DFT results

| compound | symmetry | case | experimental value | functional | remark | result |
|---|---|---|---|---|---|---|
| Lu2Ba3O7 | I4/mmm | +1% (110) biaxial strain | - | hybrid DFT (HSE06) | - | DOS near E_F (about ±0.4 eV) 0.712 states/eV per atom; total energy per atom referenced to zero strain 1.864 meV atom⁻¹; direction-averaged in-plane stress σ_ip (positive for tension) 1.645 GPa |
| NaPSSe2 | Immm | - | - | DFT (PBEsol) | - | average volume per atom 25.8 Å³ per atom |
| Hg2Zn3S5 | R3m | - | - | DFT-LDA | - | enthalpy of formation -0.56 eV atom⁻¹ |
| ordered W0.75Mo0.25Se2 | P-6m2 | -2.4% (0001) biaxial strain | - | PBEsol+DMFT | - | largest persistent d-electron local moment in the paramagnet 0.076 μ_B; highest instantaneous on-site magnetic moment of the d electrons 1.748 μ_B |
| NiPtCaSi2 | I-4m2 | - | - | PET-OMat-S (machine-learned potential) | - | Voigt–Reuss–Hill shear modulus 39.72 GPa; Young's modulus E in the Hill approximation 106.6 GPa; elastic constant C11 177.7 GPa; elastic constant C12 56.94 GPa; elastic constant C13 90.02 GPa; elastic constant C33 190.1 GPa |
| InLaTe | P4/nmm | - | - | DFT (r2SCAN) | - | softest optical mode frequency at q = 0 (negative if unstable) 39.35 cm-1 |
| 2H-stannic sulfide | P-3m1 | - | highest zone-centre phonon = 339 cm⁻¹ (single crystal, room-temperature far-infrared reflectivity) | HSE06+D3 | without LO-TO splitting | highest Γ-point phonon frequency 354 cm-1 |
| B11 CuTi | - | +3% (110) biaxial strain | unstrained CuTi (P4/nmm): volume = 14.22 Å³/atom (diffraction) | r2SCAN+D3(BJ) | - | average volume per atom 14.3 Å³ per atom |